Computed values

r2SCAN+rVV10 gives cesium hydride (CsH) [Cmcm] a density ρ of 3.95 g/cm^3, a signed distance to the hull of all other phases (positive above) of 16 meV per atom and an E<sub>coh</sub> of 1.84 eV per atom. Measurements on CsH (Fm-3m) find a cohesive energy of 82.7 kcal/mol (298 K). Measurements on CsH (cubic, Fm-3m) find a density of 3.41 g/cm³.

r2SCAN+U predicts that Li<sub>2</sub>Ag<sub>2</sub>Bi<sub>2</sub>NiO<sub>8</sub> [P2/m] has a formation energy of -1.11 eV per atom.

r2SCAN+rVV10 gives Sr2CrOsO6 [Fm-3m] a formation energy of -2.49 eV per atom.

r2SCAN+rVV10 predicts that Sc(OH)<sub>2</sub>Br [P4<sub>2</sub>2<sub>1</sub>2] has a net magnetic moment μ of 0.00 μB per atom.

r2SCAN predicts that intermetallic ScMgTl [Cmmm] has a net magnetic moment μ of 0.00 μB per atom.

HSE06 gives CsCrF<sub>3</sub> (cesium chromium fluoride) [P4/mmm] a decrease in HSE06 E<sub>g</sub> on switching to the FM configuration of 1.04 eV and a HSE06 electronic gap with all magnetic moments aligned parallel of 2.25 eV.

PBE predicts that CsBaCl3 [Cmcm] has a density ρ of 3.15 g/cm^3, a signed distance to the hull of all other phases (positive above) of 26 meV per atom and an E<sub>coh</sub> of 3.74 eV per atom.

r2SCAN+rVV10 gives intermetallic KBi [P2<sub>1</sub>/c] a net magnetic moment μ of 0.00 μB per atom.

r2SCAN gives KNaPtAs<sub>2</sub> (potassium sodium platinum arsenide) [P2<sub>1</sub>/c] a formation energy of -0.60 eV per atom.

r2SCAN gives HfZr<sub>2</sub>O<sub>6</sub> (hafnium zirconium oxide) [C2/c] a net magnetic moment μ of 0.00 μB per atom.

r2SCAN+U predicts that NaCr<sub>2</sub>F<sub>6</sub> (sodium chromium fluoride) [Cccm] has a volume of 14.5 Å³ per atom.

PBE gives potassium strontium cobalt hydride (KSrCoH6) [P63mc, hexagonal] a density ρ of 3.01 g/cm^3 and an E<sub>coh</sub> of 2.72 eV per atom.

PBE gives Er<sub>3</sub>Mo<sub>2</sub>B<sub>10</sub> (erbium molybdenum boride) [P6/mmm] a modulus of rigidity (G) of 196 GPa and an elastic modulus of 453 GPa.

rev-vdW-DF2 predicts that PtTeCl<sub>2</sub> [C2/m] has a net magnetic moment μ of 0.00 μB per atom.

HSE06 gives beta-silver mercury iodide a theoretical energy band gap of 2.21 eV. As measured, Ag2HgI4 (I-4) has a band gap of 2.45 eV (nanostructure, diffuse reflectance).

a fit to the RPA's screening (on r2SCAN's bands) predicts that lutetium oxysulfide (Lu<sub>2</sub>O<sub>2</sub>S) [P-3m1] has an inverse screening length of 1.44 Å⁻¹.

r2SCAN+rVV10 predicts that Cs<sub>2</sub>KP<sub>7</sub> (cesium potassium phosphide) [P1] has a density ρ of 2.75 g/cm^3 and an E<sub>coh</sub> of 3.23 eV per atom.

r2SCAN+rVV10 predicts that CsLi<sub>2</sub>Au<sub>3</sub>S<sub>3</sub> (cesium lithium gold sulfide) [Pmma] has a density ρ of 6.80 g/cm^3 and an E<sub>coh</sub> of 3.56 eV per atom.

r2SCAN+U gives Tl<sub>2</sub>Mn(H<sub>2</sub>P<sub>2</sub>O<sub>7</sub>)<sub>2</sub>·2H<sub>2</sub>O [P-1] a formation energy of -1.83 eV per atom.

r2SCAN+rVV10 gives Tl<sub>3</sub>VCl<sub>5</sub> (thallium vanadium chloride) [P6<sub>3</sub>/mcm] a net magnetic moment μ of 0.00 μB per atom.

PBE+D3 gives C<sub>3</sub>H<sub>2</sub>N<sub>2</sub>Cl<sub>12</sub> [P1] a formation energy of -0.20 eV per atom.

r2SCAN gives HfCrGe [I4/mmm] (no spin) a volume of 15.8 Å³ per atom.

r2SCAN gives LaNb<sub>3</sub>O<sub>6</sub> (lanthanum niobium oxide) [P-62m] a density ρ of 6.26 g/cm^3, a signed distance to the hull of all other phases (positive above) of -50 meV per atom and an E<sub>coh</sub> of 7.02 eV per atom.

PBE gives lutetia (Lu<sub>2</sub>O<sub>3</sub>) [R-3c] a formation energy of -3.48 eV per atom. Experiment gives Lu2O3 (C-type (bcc), Ia-3) a formation enthalpy of -1879 kJ/mol (298.15 K).

r2SCAN predicts that Mn<sub>5</sub>C<sub>2</sub> (manganese carbide) [C2/c] has a density ρ of 6.85 g/cm^3, a signed distance to the hull of all other phases (positive above) of 78 meV per atom, an E<sub>coh</sub> of 4.48 eV per atom and a total density of states (TDOS) at E<sub>F</sub> of 0.37 per eV per atom. In the lab, it shows a density of 7.36 g/cm³ (X-ray).

r2SCAN+rVV10 predicts that LaBN<sub>2</sub> [R-3c] has a density ρ of 5.72 g/cm^3, a signed distance to the hull of all other phases (positive above) of 19 meV per atom and an E<sub>coh</sub> of 6.63 eV per atom.

HSE06 gives Na<sub>5</sub>SbO<sub>5</sub> [C2/m] a theoretical energy band gap of 3.50 eV.

r2SCAN gives zirconium monocarbide (ZrC) [P6<sub>3</sub>/mmc] a density ρ of 6.35 g/cm^3, an E<sub>coh</sub> of 7.36 eV per atom and a total density of states (TDOS) at E<sub>F</sub> of 0.167 per eV per atom. Measurements on ZrC (Fm-3m) find a cohesive energy of 360 kcal/mol. Measurements on ZrC (cubic, Fm-3m) find a density of 6.56 g/cm³ (theoretical density).

PBEsol predicts that neodymium tin antimonide (NdSn4Sb4) [P3m1, trigonal] (remark: 4f moments left out) has a net magnetic moment μ of 0.00 μB per atom.

HSE06 gives Sc2AlTe2Br5 [C2/m] a theoretical direct band gap of 1.51 eV.

r2SCAN gives NbSeF [P6<sub>3</sub>mc] a net magnetic moment μ of 0.00 μB per atom.

r2SCAN gives LiYS2 [Pnma] a formation energy of -2.11 eV per atom.